La2CdO2 (Fmmm) was studied in vdW-DF2, where its computed energy gap equals 0.0 eV.
Within r2SCAN, Ag2ZnSiS4 (I-4) (remark: without LO-TO splitting) is found to have a maximum zone-center phonon frequency (no LO-TO splitting) of 496 cm⁻¹.
Within PBEsol, GaAgLaCa (#216) (remark: without LO-TO splitting) is found to have a maximum zone-center phonon frequency (no LO-TO splitting) of 171 cm⁻¹.
Within PBEsol, Cs2CdZn2O4 (C2/m) is found to have a highest Gamma-point phonon wavenumber of the calculated cell of 455.8 cm⁻¹.
Within PET-OMAD-S (machine-learned potential), Ru2GeSb (#26) is found to have a lowest q = 0 optical phonon frequency ν_opt (minus sign if imaginary) of 89.60 cm⁻¹.
Within PBEsol, Sr5Se4Te (#71) (+1.2% uniaxial strain along [001]) is found to have an E_strain of 0.818 meV atom⁻¹ and a uniaxial tensile stress (negative in compression) of 0.704 GPa.
Within TASK, Ga2AlAs3 (P3m1) is found to have a computed energy gap of 1.8 eV.
PdPtAl2 (#123) was studied in PBEsol, where its computed energy gap equals 0.0 eV.
Within mBEEF, MgGe2 (R-3m) is found to have an electronic DOS in a window of about ±0.4 eV centered on the Fermi energy of 0.241 states/eV per atom.
Ga5InSb6 (#146) was studied in PET-OMAD-S (machine-learned potential), where its stiffness matrix element C44 equals 20.99 GPa, its Poisson's ratio (Hill) equals 0.278, its calculated Vickers hardness (empirical relation) equals 3.701 GPa, its polycrystalline longitudinal sound velocity equals 3.771 km s⁻¹, its polycrystalline shear wave velocity equals 2.091 km s⁻¹ and its Debye temperature from elastic constants equals 224.5 K.
Within PBEsol, Au2InGaS4 (I-4) (remark: without LO-TO splitting) is found to have a maximum zone-center phonon frequency (no LO-TO splitting) of 328 cm⁻¹.
Within optB88-vdW, NiAs-type CuSn (+1.5% shear strain between [0001] and [11-20]) is found to have an electronic DOS in a window of about ±0.2 eV centered on the Fermi energy of 0.354 states/eV per atom, a Fermi velocity averaged over the Fermi surface of 11.42 10⁵ m/s, an E_strain of 0.360 meV atom⁻¹ and a shear stress component of 0.449 GPa.
Within PET-OMat-S (machine-learned potential), In4PBi3 (#215) (remark: without LO-TO splitting) is found to have a maximum zone-center phonon frequency (no LO-TO splitting) of 247 cm⁻¹.
CuIn3P2Se2 (P-4m2) was studied in PBEsol, where its V/N equals 25 Å³ per atom.
Within PET-OMat-S (machine-learned potential), Cd2HgZnS4 (R3m) (+3% uniaxial strain along [1-100]) is found to have a lowest q = 0 optical phonon frequency ν_opt (minus sign if imaginary) of 26.59 cm⁻¹.
ThNa2Br6 (#162) was studied in HSE06+D3(BJ) (remark: without LO-TO splitting), where its maximum zone-center phonon frequency (no LO-TO splitting) equals 192 cm⁻¹.
Within r2SCAN, Rh2Sb (P63/mmc) is found to have a c-axis resistivity scaling figure of merit (ρ_0λ) of 14.71 10⁻¹⁶ Ω m².
Within SevenNet-l3i5 (machine-learned potential), SnSi3 (#63) (-1.5% biaxial strain in the (100) plane) is found to have an E_strain of 3.776 meV atom⁻¹ and an average in-plane stress (tensile positive) of -1.695 GPa.
InAlLa2Mg4O2 (#139) was studied in MACE-MPA-0 (machine-learned potential), where its lowest q = 0 optical phonon frequency ν_opt (minus sign if imaginary) equals -41.22 cm⁻¹.
Al4SiC4 (#186) (+1% uniaxial strain along [1-100]) was studied in PET-OMat-S+D3(BJ) (machine-learned potential), where its V/N equals 11 Å³ per atom. When unstrained Al4SiC4 (P63mc) is measured, the volume is 11.20 Å³/atom (298 K, diffraction).
Ti6O (P-31m) (+2% uniaxial strain along [11-20], other dimensions held) was studied in PBEsol, where its electronic DOS in a window of about ±0.2 eV centered on the Fermi energy equals 0.780 states/eV per atom, its E_strain equals 4.139 meV atom⁻¹ and its uniaxial tensile stress (negative in compression) equals 4.371 GPa.
Ni8B3C (#89) was studied in SevenNet-l3i5 (machine-learned potential), where its ΔH_f equals -0.1 eV/atom.
Within PET-OMat-S (machine-learned potential), BaTe3 (#12) is found to have a V/N of 39 Å³ per atom.
Within r2SCAN, Mg3P2 (#164) (remark: without LO-TO splitting) is found to have a maximum zone-center phonon frequency (no LO-TO splitting) of 347 cm⁻¹.